{"formula": "(001)-oriented TcLaSi surface", "sg": "P4/nmm, No. 129", "xc": "r²SCAN", "WF [eV]": 1.99}
{"formula": "(001)-oriented Co2YB2C surface", "sg": "I4/mmm, No. 139", "xc": "r²SCAN", "surface energy [J m⁻²]": 2.07}
{"formula": "AgCuHgGeTe4", "sg": "I-4", "case": "(101) surface", "xc": "r²SCAN", "surface energy [J m⁻²]": 0.29}
{"formula": "Bi2Pd3Sr", "sg": "C2/m, No. 12", "xc": "r2SCAN+rVV10", "calculated bandgap [eV]": 0.00}
{"formula": "AuAsS", "sg": "Pca2_1, No. 29", "case": "wavelength: 630, thickness: 600, diameter: 10, bias: 0.5, gap: HSE06, bands: semilocal, shift: 0.85", "xc": "HSE06, with r2SCAN's spin-orbit correction and a shift set by hand", "remark": "with an input set by hand", "calculated band gap energy E_g of the photodiode material [eV]": 1.68}
{"formula": "Rh7Mg4P6", "sg": "Im-3m, No. 229", "measured": "volume = 14.18 Å³/atom (diffraction)", "xc": "r2SCAN+rVV10", "mean atomic volume [Å³ per atom]": 14.1}
{"formula": "(010)-oriented BeCdS2 surface", "sg": "Pna2_1, No. 33", "xc": "GGA-PBEsol", "surface energy [J m⁻²]": 0.49}
{"formula": "InY4Te3", "sg": "Cmmm, No. 65", "xc": "r2SCAN+rVV10", "mean atomic volume [Å³ per atom]": 29.4}
{"formula": "Mn2ThGe2", "sg": "I4/mmm, No. 139", "xc": "r²SCAN", "width of the photon-energy interval showing hyperbolic behaviour [eV]": 0.00, "chroma C*": 4, "lightness index L*": 76.4, "a* value": -1, "b*": 4, "lowest principal plasma energy [eV]": 1.98}
{"formula": "(11-20)-oriented Co3Mn2Th surface", "sg": "P6/mmm, No. 191", "xc": "r²SCAN", "surface energy [J m⁻²]": 1.79}
{"formula": "Rb2LiTbCl6", "sg": "Fm-3m", "xc": "r²SCAN", "remark": "4f moments left out", "magnetization M [Bohr magnetons per atom]": 0.00}
{"formula": "double perovskite OsInCa2O6", "xc": "r²SCAN", "mean atomic volume [Å³ per atom]": 12.2}